Crystal & Symmetry & Case & expt. & Functional & Remark & Cell volume per atom [Å^3/atom] \\
\hline
orthorhombic CHf4N3 & Pmmm, No. 47 & [001] axis strained uniaxially by +1.2% & - & SevenNet-l3i5 (machine-learned potential) & - & 12.0 \\
montroydite (HgO) & Pnma & - & volume 16.07 Å³/atom (diffraction) & PBE+D3(BJ) & doubtful & 16.8 \\
Mg2Mn2AsP & Pnma & - & - & DFT-PBE & - & 15.4 \\
rhombohedral Fe2Ni5 & R-3m, No. 166 & ε_biax = -0.75% in the (11-20) plane & - & EAM (force field) & - & 10.8 \\